IrMoO5 (Amm2, No. 38) (under 2 GPa) was studied in DFT-PBEsol, where its volume equals 13 Å^3/atom.

Fr3RbCu4 (Pmmm) (-1% biaxial strain in the (001) plane) was studied in DFT-r2SCAN (remark: doubtful), where its smallest first-neighbour distance of copper equals 3.613 angstrom.

Within revTPSS, CsRbMnCl4Br2 (I-4m2, No. 119) is found to have a net magnetic moment μ of 0.3 μB per atom.

Within rMS-RPBEl, ZrWCoSi2 (I-4m2, No. 119) is found to have a net magnetic moment μ of 0.4 μB per atom.

EuF3 (P6_3/m, No. 176) was studied in DFT-r2SCAN, where its net magnetic moment μ equals 1.5 μB per atom.

Within DFT-HSE06, Mo4VSTe9 (Cm, No. 8) is found to have a calculated E_gap of 0.0 eV.

Nb2C (P-3m1) was studied in DFT-PBEsol, where its bulk modulus K equals 234 GPa.

Within PET-OMAD-S (machine-learned potential), KAlSeS (P-1) (P-1 order with 43% unlike pairs) is found to have a S-wave velocity of the polycrystalline material of 1.863 km/s and a Debye temperature from elastic constants of 204.0 K.

Within DFT-r2SCAN, BaLuCuS2Se (Cmcm, No. 63) is found to have an average electron effective mass of 0.60 m_e.

Ti5WRu4 (P4/mmm, No. 123) (at the lattice parameters of V5WRu4) was studied in DFT-PBEsol, where its stiffness matrix element C33 equals 520.9 GPa, its stiffness matrix element C44 equals 112.4 GPa, its νH equals 0.319, its vL (polycrystal) equals 6.823 km/s, its S-wave velocity of the polycrystalline material equals 3.517 km/s and its Debye temperature from elastic constants equals 494.4 K.

Within rev-vdW-DF2, P (P4_2/mnm, No. 136) is found to have a total energy with respect to the Pa-3 structure of -404.8 meV atom⁻¹.

Within DFT-r2SCAN, NiPtAgCuRu4 (Pmm2, No. 25) is found to have an electronic density of states near the Fermi level (within about 0.2 eV) of 1.501 states/eV per atom.

Within DFT-HSE06, CoPtNi3Al3 (Amm2, No. 38) (+1% biaxial strain parallel to (010)) is found to have an electronic density of states near the Fermi level (within about 0.2 eV) of 0.385 states/eV per atom, a strain energy per atom of 2.689 meV atom⁻¹ and an average in-plane normal stress (+ tensile, − compressive) of 3.336 GPa.

HfRh5 (Cmmm, No. 65) was studied in DFT-PBEsol, where its formation energy from the elements equals -0.5 eV atom⁻¹.

Within DFT-r2SCAN, Cu2HgGeS4 (C2, No. 5) is found to have a volume of 20 Å^3/atom. In experiments on Cu2HgGeS4 (I-42m), the volume is 19.84 Å³/atom (diffraction).

V2IrNi2Si4 (P3m1) (+1% uniaxial strain along [0001]) was studied in vdW-DF-C09, where its electronic density of states near the Fermi level (within about 0.2 eV) equals 0.546 states/eV per atom, its electron spin polarization in an energy window around EF equals 40.10 % and its maximum site-projected spin moment equals 0.655 μB.